Measurements on undoped As2S3 (amorphous) find an optical gap of 2.26 eV (298 K, photon energy where absorption coefficient is 100 cm-1). According to HSE06+D3(BJ), a Pb dopant on an As site (Pb_As) (site 1 of 4) in anorpiment (arsenious sulfide) (1-in-16 replacement) has a calculated widest gap near the Fermi level of 2.156 eV, a calculated gap between filled and empty levels of 0.092 eV and a largest spin moment on one atom of 0.161 μB.
According to HSE06, a neutral Ca-on-Cu antisite (Ca_Cu) in intermetallic Ca4IrCu (C2/c) (24-atom supercell, referenced to the pure elements) (remark: doubtful: it includes the strain energy of another functional's geometry) has a defect formation energy of 1.97 eV.
According to PET-OMat-S (machine-learned potential), a Ga dopant on a Cd site (Ga_Cd) in cadmium mercury zinc sulfide CdHgZn2S4 (Pm) (1-in-4 replacement) has a substitution energy of 0.03 eV.
According to PBEsol, a neutral As vacancy in rock-salt InAs (Fm-3m) (32-atom cell, As-rich) (remark: doubtful) has a defect formation energy of -0.05 eV.
At the MGGAC level, a neutral Zr vacancy (site 2 of 5) in HfZr12Zn3 (P4/mmm) (32-atom cell) shows a density of states within about 0.4 eV of the Fermi level of 0.943 states/eV per atom.
According to r2SCAN, HfNb2Si2 (P4/mbm) has a volume of 16.4 Å³ per atom.
According to r2SCAN, a neutral Zr vacancy (6-fold site) in Zr5GaSn2 (C2/c) (32-atom cell) has a density of states within about 0.4 eV of the Fermi level of 0.955 states/eV per atom.
According to optB86b-vdW, intermetallic MgRuNiGa (110) (F-43m) (thickness t = 8.4 Å) has a work function of 4.37 eV.
According to HSE06, a neutral O interstitial in Mg5CuZn4 (P4/mmm) (40-atom cell) has a density of states within about 0.4 eV of the Fermi level of 0.246 states/eV per atom.
When Cs2SnBr4I2 (alloy, Fm-3m) is measured, the optical gap is 1.63 eV (film, UV-vis-NIR absorption edge). At the HISS level, Cs2SnBr4I2 (I4/mmm) shows a calculated smallest direct gap of 2.298 eV.
According to HSE06, an In dopant on a Sc site (In_Sc) (next to 3 Sb, 2 Sc and 3 Te) in Sc10Sb3Te3 (P-62m) (1-in-20 replacement) has a substitution energy of 1.63 eV.
At the r2SCAN+D3(BJ)-ATM level, Sb substituting for Si in HfPtSi (Pnma) (1 in 8) (remark: doubtful: it includes the strain energy of another functional's geometry) shows a substitution energy of 1.95 eV.
According to r2SCAN, the (11-20) surface plane of vanadium molybdenum gallium carbide VMo3Ga2C2 (P3m1) (thickness t = 4.5 Å) has a work function of 4.03 eV.
According to r2SCAN, a Ti dopant on a Ga site (Ti_Ga) (site 1 of 2) in indium gallium antimonide InGa2Sb3 (Cc) (1-in-12 replacement) has a net spin moment of the cell of 1 μB and a largest spin moment on one atom of 0.942 μB.
According to r2SCAN, a P dopant on a S site (P_S) (site 1 of 4) in bismuth indium sulfide Bi3InS6 (Cmc2_1) (1-in-24 replacement) has a net spin moment of the cell of 1 μB and a largest spin moment on one atom of 0.416 μB.
According to r2SCAN, intermetallic Mg2Au3Cu (Cmmm) (remark: doubtful) has a density of states within about 0.4 eV of the Fermi level of 0.255 states/eV per atom.
According to mBEEF, a thin film exposing the (100) face of tantalum tungsten carbide Ta4WC5 (parent-cubic {211} orientation, thickness of about 14 Å, with replacement of the outermost tantalum by hafnium) has a density of states within about 0.2 eV of the Fermi level of 0.333 states/eV per atom.
According to r2SCAN, a neutral La vacancy in La2TeH4 (R-3m) (49-atom cell, from the pure elements) has a defect formation energy of 9.18 eV.
At the r2SCAN+D3(BJ) level, body-centered cubic vanadium metal (111) (thickness t = 7.7 Å) shows a density of states within about 0.2 eV of the Fermi level of 1.476 states/eV per atom.
According to HISS, TaPt2SSe5 (Cm) has a density of states within about 0.4 eV of the Fermi level of 0.300 states/eV per atom.
According to r2SCAN, the (100) surface of Y2Rh2Au (P4/mbm) (10.7 Å film) has a surface energy of 1.52 J/m².
At the MN15-L level, intermetallic Ba2Mg6Sn3 (P31m) shows a density of states within about 0.4 eV of the Fermi level of 0.371 states/eV per atom.
According to HSE06, an Y dopant on a W site (Y_W) in tungsten diarsenide (C2/m) (1-in-12 replacement) has a density of states within about 0.4 eV of the Fermi level of 0.268 states/eV per atom.
At the HSE06 level, a neutral Hg-on-Mg antisite (Hg_Mg) in magnesium cadmium mercury telluride MgCd2HgTe4 (I-42m) (40-atom supercell, referenced to the pure elements) shows a defect formation energy of 1.52 eV.
At the PBEsol level, intermetallic TaMn5Al4 (110) (P4/mmm) (thickness t = 8.4 Å) shows a net moment of 0.93 μB per atom.
According to r2SCAN, intermetallic CrPd4Au4 (I4/mmm) (remark: not the ground state) has a density of states within about 0.4 eV of the Fermi level of 0.672 states/eV per atom, a spin polarisation near the Fermi level of 36.91 % and a largest spin moment on one atom of 3.585 μB.
According to r2SCAN, a Sr dopant on a Ba site (Sr_Ba) (10-fold site) in barium cadmium sulfide Ba2CdS3 (Pnma) (1-in-16 replacement) has a lattice constant a of 8.970 Å, a lattice constant b of 4.363 Å, a lattice constant c of 17.30 Å, a mean distance from the doped site to its 10 nearest neighbours of 3.380 Å and a change in volume per atom of -0.684 %.
At the BEEF-vdW level, a neutral Hf vacancy (V_Hf) (site 3 of 3) in scandium hafnium nitride ScHf5N5 (P-1) (supercell of 33 atoms) shows a density of states within about 0.4 eV of the Fermi level of 0.318 states/eV per atom.
At the HSE06 level, Pt substituting for Ge in GeSe2 (I-42d) (1 in 16) shows a lattice constant a of 6.069 Å, a lattice constant c of 9.328 Å, a mean distance from the doped site to its 4 nearest neighbours of 2.397 Å and a change in volume per atom of -0.151 %.
At the vdW-DF-C09 level, intermetallic MnPdAl2 (P4/mmm) shows a net moment of 0.49 μB per atom.
At the rVV10 level, a K dopant on a Zr site (K_Zr) in 1T-zirconium(IV) telluride (1-in-9 replacement) shows a substitution energy of 2.62 eV.
According to LDA, a Lu dopant on a Sn site (Lu_Sn) in stannic sulfide (I4_1/amd) (1-in-8 replacement) (remark: doubtful) has a net spin moment of the cell of 0.000 μB and a largest spin moment on one atom of 0.000 μB.